Calculated properties

Formula	Space group	Case	Functional	Remark	Result	experiment
RuTaO4	I41md	-	N12-SX	-	maximum local spin moment 0.821 μ_B	-
Mn2RuC6N6	P-31m	-	N12	not the ground state	maximum local spin moment 4.365 μ_B	-
copper sulfate	I-4	on the lattice of AgSO4	r2SCAN	-	maximum local spin moment 0.722 μ_B	unstrained CuSO4 (Pnma): ordered moment = 0.83 μB (for Cu, 4.2 K)
Sr2MnSnO6	I4/m	-	DD-r²SCANH	-	maximum local spin moment 2.868 μ_B	-
chromium silicon telluride	R-3	+2.4% uniaxial strain along [1-100], other dimensions held	MS1	-	maximum local spin moment 3.155 μ_B	unstrained CrSiTe3 (layered rhombohedral, R-3): ordered moment = 2.86 μB (single crystal, for Cr, 2 K, dc magnetization)
AgErTe2	R-3m	-	PBEsol+SOC	-	maximum local spin moment 2.377 μ_B	-
KSc2FeO6	R-3	-	PBEsol+SOC	-	maximum local spin moment 2.264 μ_B; maximum on-site orbital magnetic moment (absolute value) 0.002 μ_B	-
FeCuC5N6O	I4mm	-1.2% biaxial strain in the (001) plane	r²SCAN+rVV10	-	maximum local spin moment 0.722 μ_B; elastic strain energy 3.307 meV per atom; average in-plane stress (σxx + σyy)/2 (tensile > 0) -2.353 GPa	-